Calculated properties

the (010) orthorhombic LiNaTe surface (space group Pnma, no. 62) (film thickness 6.8 Å) was studied in r²SCAN, where its calculated smallest valence-to-conduction band gap at the same k-point equals 2.603 eV.
rhombohedral ordered GeSe0.5Te0.5 (space group R3m, no. 160) was studied in HSEsol, where its calculated smallest valence-to-conduction band gap at the same k-point equals 1.417 eV.
Within HISS, rhombohedral barium zirconate (space group R-3c, no. 167) is found to have a calculated smallest valence-to-conduction band gap at the same k-point of 5.550 eV. In the lab, BaZrO3 (cubic perovskite, Pm-3m) shows a smallest direct gap of 4.86 eV (UV-visible transmittance).
the (100) orthorhombic MoN3Y surface (space group Ama2, no. 40) (film thickness 11.2 Å) was studied in HSE, where its calculated smallest valence-to-conduction band gap at the same k-point equals 2.670 eV.